DFT results

When In4Al2NSb2As3 (space group Pm, monoclinic) is calculated with PET-OMat-S (machine-learned potential), the isotropic shear modulus μ (Hill approximation) is 25.42 GPa, the Hill-averaged Young's modulus is 65.50 GPa, the Γ-point frequency of the computational cell's topmost phonon branch is 464.6 cm-1, the formation energy referenced to the Pm phases of In4Al2NSb5 and In4Al2NAs5 is 16.87 meV per atom, the Poisson's ratio νH in the Hill approximation is 0.288 and the HV (empirical estimate) is 3.839 GPa.
We ran r2SCAN on Ti3InN2 (space group P6_3/mmc, hexagonal) and found that its basal-plane ρe-ph at 300 K is 85.64 uOhm cm, its phonon resistivity ρph parallel to c at T = 300 K is 79.91 uOhm cm, its electron-phonon coupling constant λ is 0.690 and its electronic mean free path ℓ at 300 K is 2.458 nm.
Measurements on Bi2Se2Te (R-3m) find a volume of 29.43 Å³/atom (diffraction). When Bi2Se2Te (space group I4/mmm) is calculated with r2SCAN, the V/N is 31 Å3/atom.
When Li4NCl (space group R-3m) (-0.5% biaxial strain in the (0001) plane) is calculated with PBEsol, the out-of-plane strain ε⊥ for the (0001) orientation is 0.210 %.
We ran r2SCAN on TaNb4Mo (space group Cmmm, orthorhombic) (under uniaxial strain of +1% in the [100] direction) and found that its lowest zone-center optical phonon frequency (negative if imaginary) is 114.7 cm-1.
We ran HSE06+D3(BJ) on N2S3O (space group Cc, monoclinic) and found that its V/N is 18 Å3/atom.
We ran r2SCAN on ZrO2 (space group P42/nmc) (+1.5% shear strain between [100] and [001]) and found that its E(ε) − E(0) is 0.213 meV per atom and its shear component of the stress tensor is 0.406 GPa.
We ran r2SCAN on AuCu2SbS4 (space group I-42m, tetragonal) (under uniaxial strain of -1% in the [001] direction) (remark: doubtful: the cell may not be fully relaxed; without LO-TO splitting) and found that its highest-frequency Γ mode without LO–TO splitting is 322 cm-1.
When NiB (space group Cmcm) is calculated with PET-OMat-S (machine-learned potential) (remark: without LO-TO splitting), the highest-frequency Γ mode without LO–TO splitting is 755 cm-1.
When ScAgCuAl (space group F-43m, cubic) is calculated with HSEsol (remark: without LO-TO splitting), the highest-frequency Γ mode without LO–TO splitting is 265 cm-1.
We ran HSE06 on SnPbS4 (space group P21/c) and found that its mean separation ⟨d⟩ between lead and its 6 closest neighbors is 2.992 Å and its mean separation ⟨d⟩ between tin and its 6 closest neighbors is 2.934 Å.
When Hf2CSe (space group R3m, rhombohedral) is calculated with MACE-MPA-0 (machine-learned potential), the isotropic shear modulus μ (Hill approximation) is 98.73 GPa, the Hill-averaged Young's modulus is 248.1 GPa, the elastic constant C11 is 312.8 GPa, the elastic constant C12 is 108.7 GPa, the elastic constant C13 is 102.1 GPa and the elastic constant C33 is 277.5 GPa.